Computed values

[MACE-MPA-0 (machine-learned potential)] Ti2Nb2MoC5 (space group R-3m): C44 = 213.6 GPa, Poisson's ratio from the Hill-averaged bulk and shear moduli = 0.254, polycrystalline P-wave velocity = 8.927 km/s, polycrystalline shear wave velocity = 5.127 km/s, θD from elastic constants = 768.7 K
[DFT (PBE)] CdHg4Te5 (space group I-4m2): C44 = 18.58 GPa, Poisson's ratio from the Hill-averaged bulk and shear moduli = 0.332, polycrystalline P-wave velocity = 2.710 km/s, polycrystalline shear wave velocity = 1.358 km/s, θD from elastic constants = 136.4 K
[PET-OMat-S (machine-learned potential)] Li5InP (space group P4/mmm): C44 = 15.89 GPa, Poisson's ratio from the Hill-averaged bulk and shear moduli = 0.263, polycrystalline P-wave velocity = 4.303 km/s, polycrystalline shear wave velocity = 2.441 km/s, θD from elastic constants = 309.5 K
[DFT (PBEsol)] RbLuF4 (space group R-3m): C44 = 31.48 GPa, Poisson's ratio from the Hill-averaged bulk and shear moduli = 0.289, polycrystalline P-wave velocity = 4.122 km/s, polycrystalline shear wave velocity = 2.245 km/s, θD from elastic constants = 296.8 K
[MACE-MPA-0 (machine-learned potential)] Ni6MgAlC2 (space group P4/mmm): C44 = 35.70 GPa
[PET-OMAD-S (machine-learned potential)] Hf4S7Se (space group R3m): C44 = 26.44 GPa
[PET-OMat-S (machine-learned potential)] CdHgSe2 (space group P-4m2): C44 = 21.30 GPa, Poisson's ratio from the Hill-averaged bulk and shear moduli = 0.347, polycrystalline P-wave velocity = 3.099 km/s, polycrystalline shear wave velocity = 1.500 km/s, θD from elastic constants = 160.8 K
[GFN1-xTB (tight binding)] Ga3PAs2 (space group P3m1), lattice parameters set to Al3PAs2 values: C44 = 31.14 GPa, Poisson's ratio from the Hill-averaged bulk and shear moduli = 0.331, polycrystalline P-wave velocity = 5.309 km/s, polycrystalline shear wave velocity = 2.669 km/s, θD from elastic constants = 320.4 K
[PET-OMAD-S (machine-learned potential)] SnSi2 (space group P-3m1): C44 = 29.30 GPa
[DFT (PBE)] InGaN2 (space group P4/mmm): C44 = 135.3 GPa
[PET-MAD-S 1.6 (machine-learned potential)] Ag3SI (silver sulfide iodide) (space group R3): C44 = 9.13 GPa, Poisson's ratio from the Hill-averaged bulk and shear moduli = 0.387, polycrystalline P-wave velocity = 2.841 km/s, polycrystalline shear wave velocity = 1.219 km/s, θD from elastic constants = 142.2 K
[PET-MAD-S 1.6 (machine-learned potential)] NbWAl2N4 (space group P3m1): C44 = 89.97 GPa
[MACE-MPA-0 (machine-learned potential)] Zr5Mn5Si6 (space group P31m): C44 = 59.67 GPa
[SevenNet-l3i5 (machine-learned potential)] CoIrCuAl (space group I-4m2): C44 = 73.42 GPa, Poisson's ratio from the Hill-averaged bulk and shear moduli = 0.401
[PET-OMat-S (machine-learned potential)] Zn3SeTe2 (space group P3m1): C44 = 19.09 GPa
[DFT (PBE)] Ir (iridium): C44 = 259.6 GPa [experiment: C44 = 256 GPa (single crystal, 300 K)]
[SevenNet-0 (machine-learned potential)] In2Al2As3Sb (space group R3m): C44 = 18.57 GPa, Poisson's ratio from the Hill-averaged bulk and shear moduli = 0.327, empirically estimated Vickers hardness = 3.016 GPa, polycrystalline P-wave velocity = 4.069 km/s, polycrystalline shear wave velocity = 2.065 km/s, θD from elastic constants = 227.1 K
[MACE-MPA-0 (machine-learned potential)] TiN (space group P63/mmc): C44 = 135.6 GPa, Poisson's ratio from the Hill-averaged bulk and shear moduli = 0.221, polycrystalline P-wave velocity = 9.637 km/s, polycrystalline shear wave velocity = 5.769 km/s, θD from elastic constants = 899.5 K [experiment: TiN (Fm-3m): Poisson's ratio = 0.19 (polycrystal, 298 K), longitudinal speed of sound = 9.4 km/s (Brillouin scattering), transverse speed of sound = 5.72 km/s (Brillouin scattering), Debye temperature = 650 K]
[PET-OMat-S (machine-learned potential)] Co3PdSi4 (space group R3): C44 = 77.28 GPa
[r2SCAN meta-GGA] face-centered tetragonal indium: C44 = 9.80 GPa [experiment: C44 = 6.51 GPa (single crystal, 300 K)]
[rev-vdW-DF2] LiPdCd2 (space group Fm-3m), at 5 GPa: C44 = 60.38 GPa, Poisson's ratio from the Hill-averaged bulk and shear moduli = 0.381
[PET-OMat-S+D3(BJ) (machine-learned potential)] HgZn3Te4 (space group P3m1): C44 = 15.52 GPa, Poisson's ratio from the Hill-averaged bulk and shear moduli = 0.325, polycrystalline P-wave velocity = 3.311 km/s, polycrystalline shear wave velocity = 1.686 km/s, θD from elastic constants = 181.3 K
[MACE-MPA-0 (machine-learned potential)] AuAg2Bi (space group P-6m2): C44 = 11.47 GPa, Poisson's ratio from the Hill-averaged bulk and shear moduli = 0.430, polycrystalline P-wave velocity = 2.551 km/s, polycrystalline shear wave velocity = 0.896 km/s, θD from elastic constants = 108.4 K
[PET-MAD-S 1.6 (machine-learned potential)] LiAgCl2 (space group R-3m): C44 = 15.08 GPa, Poisson's ratio from the Hill-averaged bulk and shear moduli = 0.336, polycrystalline P-wave velocity = 3.824 km/s, polycrystalline shear wave velocity = 1.901 km/s, θD from elastic constants = 236.7 K
[DFT (PBEsol)] ZnGeN2 (zinc germanium nitride) (space group R3m): C44 = 70.44 GPa, Poisson's ratio from the Hill-averaged bulk and shear moduli = 0.291, polycrystalline P-wave velocity = 6.700 km/s, polycrystalline shear wave velocity = 3.640 km/s, θD from elastic constants = 535.6 K
[MACE-MPA-0 (machine-learned potential)] ZrRuN2 (space group P4/mmm), on the lattice of ZrCrN2: C44 = 47.39 GPa, Poisson's ratio from the Hill-averaged bulk and shear moduli = 0.397, polycrystalline P-wave velocity = 7.342 km/s, polycrystalline shear wave velocity = 3.035 km/s, θD from elastic constants = 463.6 K
[PET-OMat-S (machine-learned potential)] Cd5SeTe4 (space group R3m): C44 = 11.70 GPa, Poisson's ratio from the Hill-averaged bulk and shear moduli = 0.333, polycrystalline P-wave velocity = 3.147 km/s, polycrystalline shear wave velocity = 1.574 km/s, θD from elastic constants = 160.6 K
[DFT (PBEsol)] Sn2SbCl (space group P-6m2): C44 = 19.70 GPa, Poisson's ratio from the Hill-averaged bulk and shear moduli = 0.359, polycrystalline P-wave velocity = 3.204 km/s, polycrystalline shear wave velocity = 1.504 km/s, θD from elastic constants = 163.3 K
[PET-OMAD-S (machine-learned potential)] Sn3Ge7 (space group R3m): C44 = 24.74 GPa, Poisson's ratio from the Hill-averaged bulk and shear moduli = 0.278, empirically estimated Vickers hardness = 4.176 GPa, polycrystalline P-wave velocity = 4.054 km/s, polycrystalline shear wave velocity = 2.250 km/s, θD from elastic constants = 250.9 K
[PET-OMat-S (machine-learned potential)] RhCu (space group P-6m2): C44 = 49.42 GPa
[SevenNet-0 (machine-learned potential)] AuAlSeTe (space group R3m): C44 = 5.58 GPa, Poisson's ratio from the Hill-averaged bulk and shear moduli = 0.398, polycrystalline P-wave velocity = 3.044 km/s, polycrystalline shear wave velocity = 1.252 km/s, θD from elastic constants = 138.2 K
[MACE-MPA-0 (machine-learned potential)] GeSi13 (space group R3m): C44 = 42.12 GPa, Poisson's ratio from the Hill-averaged bulk and shear moduli = 0.261, empirically estimated Vickers hardness = 7.288 GPa, polycrystalline P-wave velocity = 7.701 km/s, polycrystalline shear wave velocity = 4.378 km/s, θD from elastic constants = 528.4 K